Calculated properties

Calculations on neutral interstitial silver in AgAu2 (I41/amd) (periodic cell with 24 atoms) with HSE06 yield a density of states within about 0.4 eV of the Fermi energy of 0.234 states/eV per atom.
Calculations on Co substituting for As in Ag3AsO4 (P-43n) (1 in 4) with PBEsol yield a density of states within about 0.4 eV of the Fermi energy of 0.399 states/eV per atom, a spin polarization ratio near the Fermi energy of 19.23 %, a total spin moment ms of the cell of 4.11 μ_B and a maximum local spin moment of 2.352 μ_B.
Calculations on the AuSrP (100) surface (Immm) (6.4 Å slab) with optB88-vdW (remark: doubtful: it includes the strain energy of another functional's geometry) yield a surface energy σ of 1.10 J m⁻².
With r²SCAN, we obtain for the GaPt3 (101) surface (I4/mcm) (11.2 Å slab) an average nearest-neighbor distance of 2.568 Å, a z_max − z_min of the slab's atomic positions of 9.233 Å and a minimum atomic pair distance r_min of 2.505 Å.
With PBEsol, we obtain for Rh substituting for Si in cubic CaSiO3 perovskite (Pm-3m) (1 in 8) a substitution energy of 7.76 eV.
With vdW-DF-C09, we obtain for an antimony-for-niobium substitution (site 2 of 2) in V3Nb2HfN6 (P3m1) (substitution level 1/8) a density of states within about 0.4 eV of the Fermi energy of 0.408 states/eV per atom.
Calculations on In2Cu4MnTi (P4/mmm) with PBEsol yield a lattice parameter a of 4.366 Å and a c lattice constant of 6.057 Å.
With PET-OMat-S (machine-learned potential), we obtain for PtAu4Ag4 (I4/mmm) a mean atomic volume of 17.5 A^3/atom.
Calculations on a phosphorus-for-sulfur substitution (4-fold site) in NaAsS2 (Cc) (substitution level 1/16) with HSE06 (remark: doubtful) yield a computed largest eigenvalue gap in the neighborhood of the Fermi level of 0.904 eV. In the lab, undoped NaAsS2 (P21/c) shows a band gap of 2.23 eV.
With SOGGA, we obtain for a phosphorus-for-tellurium substitution in RuZr6Te2 (P31m) (substitution level 1/6) (remark: doubtful: it includes the strain energy of another functional's geometry) a substitution energy of -0.87 eV.
With LDA, we obtain for the Co3Fe2 (10-11) surface (R-3m) (8.5 Å slab) (remark: not the ground state) a work function φ of 4.47 eV.
Calculations on Sb2Se2Te (R3m) with DD-RSH-CAM yield a computed largest eigenvalue gap in the neighborhood of the Fermi level of 0.599 eV and a computed E_LUMO − E_HOMO of 0.599 eV.
With HSE06, we obtain for a neutral lanthanum antisite on the gold site (5-fold site) in Au2LaGe2 (P4/nmm) (vs. pure elements, 30 atoms/cell) (remark: doubtful: it includes the strain energy of another functional's geometry) a defect formation enthalpy ΔHf of 1.94 eV.
With PBEsol, we obtain for a thin (111)-oriented layer of Ru3V (around 9 angstroms thick, outermost ruthenium swapped out for nickel) an average nearest-neighbor distance of 2.424 Å, a vertical height h between the lowest and highest atoms of 6.203 Å and a substituent–host NN distance in the slab of 2.422 Å.
Calculations on the NiIr3 (100) surface (I4/mmm) (7.5 Å slab) with optPBE-vdW (remark: doubtful: it includes the strain energy of another functional's geometry) yield a surface energy σ of 2.82 J m⁻².
Calculations on the (110) surface of Sr2Zn3 (Cmce) (9.9 Å film) with HSE06 yield a density of states within about 0.2 eV of the Fermi energy of 0.452 states/eV per atom.